| formula | space group | system | observed | theory | remark | result |
|---|---|---|---|---|---|---|
| La3AlC | Pm-3m, No. 221 | - | - | r²SCAN+rVV10 | - | shear modulus 37 GPa; elastic modulus (E) 93 GPa |
| TeS4O14 | P21/c, No. 14 | - | - | r²SCAN+rVV10 | - | atomic volume 13.1 Å³ per atom |
| MnCo7 | Im-3m | - | - | r2SCAN | - | atomic volume 11.3 Å³ per atom |
| Sr4Sn11MoO16 | P1, No. 1 | - | - | r²SCANh | the magnetic order is undecided | net magnetic moment μ 0.00 Bohr magnetons per atom |
| alpha-MnMoO4-type CrVO4 | C2/m | - | volume 11.66 Å³/atom (293 K, diffraction) | r²SCAN+U+rVV10 | - | atomic volume 11.7 Å³ per atom |
| bismuth diselenide(10-11) | R-3m, No. 166 | - | - | r²SCAN+D4 | - | surface energy per unit area 0.20 J m-2 |
| Ba3Fe3TaSi2O14 | P321 | - | - | r²SCAN+U | - | elongation of the equilibrium morphology 1.19; flatness of the equilibrium crystal shape 1; ⟨γ⟩_Wulff 1.01 J m-2; formation energy of a 5 nm nanoparticle -2.701 eV atom⁻¹ |
| TiGe2O6 | P-31m | - | - | r2SCAN | - | bulk elastic modulus 249 GPa |
| Y4GeTe4 | C2/m, No. 12 | - | - | HSE06 | - | theoretical smallest direct gap 0.94 eV; theoretical SOC-corrected band gap 0.00 eV |
| Hg4TeS3 | Pmn21, No. 31 | - | - | HSE06 | - | theoretical band gap 0.24 eV |
| calcite-type iron borate | - | - | - | r²SCAN+U | - | theoretical smallest direct gap 2.63 eV |
| Cd4ZnS5 | R3m | - | - | HSE06 | - | theoretical smallest direct gap 2.23 eV |
| magnesium silver antimonide(001) | I-4c2, No. 120 | - | - | r2SCAN | - | surface energy per unit area 0.50 J m-2 |
| Sr4SnO6 | R-3c, No. 167 | - | - | r2SCAN | - | elongation of the equilibrium morphology 1.46; flatness of the equilibrium crystal shape 1; percentage of total facet area from the dominant form in the equilibrium morphology 45 %; ⟨γ⟩_Wulff 1.00 J m-2; formation energy of a 5 nm nanoparticle -2.620 eV atom⁻¹; degree of sphericity of the equilibrium crystal habit 0.93 |
| K2CaBr4 | Pbam, No. 55 | - | - | r²SCAN+rVV10 | - | ρ_calc 3.09 g/cm³; energy relative to competing phases 3 meV atom⁻¹; crystal binding energy relative to isolated atoms 3.56 eV atom⁻¹ |
| SrBi2O4 | C2/m | - | - | r²SCAN+rVV10 | - | exfoliation energy (E_exf) 21.7 meV Å⁻² |
| Mg2Cd3Se5 | I-4m2 | P on Se's site | - | the study of a defect (r²SCAN+rVV10, against HSE06's band edges, with one trapped carrier's self-interaction removed) | - | defect formation enthalpy at mid-gap EF under the growth conditions most favourable to the defect 0.92 eV |
| Ag2CoO5 | C2/c | (010) surface | - | r2SCAN | - | electron work function 6.38 eV |
| dicalcium silicate | Fd-3m, No. 227 | - | - | a search for surface states (r²SCAN) | - | theoretical extent of unoccupied surface states into the band gap 0.00 eV; theoretical in-gap extent of occupied surface states above the bulk VBM 0.14 eV; theoretical portion of the bandgap spanned by surface states 0.14 eV |
| orthorhombic Pd2Sn | - | no spin | - | r2SCAN | - | enthalpy of formation -0.51 eV atom⁻¹ |
| SrAg(201) | Pnma, No. 62 | - | - | r2SCAN | - | surface energy per unit area 0.56 J m-2 |
| Mn5Pd | Cmmm, No. 65 | - | - | r2SCAN | - | ρ_calc 7.24 g/cm³; energy relative to competing phases 17 meV atom⁻¹; crystal binding energy relative to isolated atoms 3.54 eV atom⁻¹; D(EF) 0.68 per eV per atom |
| CrB-type NbB | Cmcm | no spin | NbB (Cmcm): volume 11.39 Å³/atom (diffraction) | r2SCAN | - | atomic volume 11.4 Å³ per atom |
| Cd3SeS2 | Fdd2, No. 43 | - | - | G0W0 from r²SCAN (with r²SCAN's spin-orbit coupling added) | - | theoretical smallest direct gap from G0W0 with spin-orbit coupling 2.05 eV; theoretical G₀W₀+SOC gap difference Eg(direct) − Eg(fundamental) 0.00 eV |
| SrSmAlO4 | I4mm, No. 107 | - | - | HSE06 | 4f levels left out | theoretical smallest direct gap 5.20 eV; theoretical SOC-corrected band gap 4.91 eV |
| LuFe10Si2 | Immm, No. 71 | - | - | r2SCAN | - | atomic volume 12.7 Å³ per atom |
| Ag2CdSiTe2Se2 | C2 | (100) surface | - | r²SCAN+rVV10 | - | surface energy per unit area 0.34 J m-2 |
| NbMoB3 | Cmcm, No. 63 | - | - | r2SCAN | - | atomic volume 9.7 Å³ per atom |
| SrRu3O9(021) | P21/m, No. 11 | - | - | RPBE | - | ΔE_H2O* (RPBE) -0.62 eV |
| BaFeF5 | P212121, No. 19 | - | - | r²SCAN+rVV10 | - | bulk elastic modulus 55 GPa |
| wurtzite-stannite Cu2CdSiS4 | - | - | density 4.27 g/cm³ (orthorhombic, X-ray density) | r²SCAN+rVV10 | - | ρ_calc 4.35 g/cm³; energy relative to competing phases -16 meV atom⁻¹; crystal binding energy relative to isolated atoms 3.98 eV atom⁻¹ |
| Ni20Sn3B6 | Fm-3m | (111) surface | - | r2SCAN | - | H adsorption energy (r2SCAN) -0.81 eV |